{"compound": "BP", "space_group": "P63/mmc, hexagonal", "method": "rev-vdW-DF2", "V/N [A^3/atom]": 15.9, "experimental value": "BP (F-43m): volume = 11.68 Å³/atom (diffraction)"}
{"compound": "FeRu", "space_group": "Pm-3m, cubic", "system": "biaxial ε∥ = +2%, (001) plane", "method": "PBEsol", "V/N [A^3/atom]": 12.5}